Ba(BF4)2 (C2/m): calculated and measured properties

Volume: calculated: r2SCAN 12.6 Å³/atom; PBE 13.49 Å³/atom; HSE06 13.09 Å³/atom; r2SCAN+rVV10 12.26 Å³/atom; rev-vdW-DF2 12.75 Å³/atom | measured: 12.61 Å³/atom (200 K, diffraction)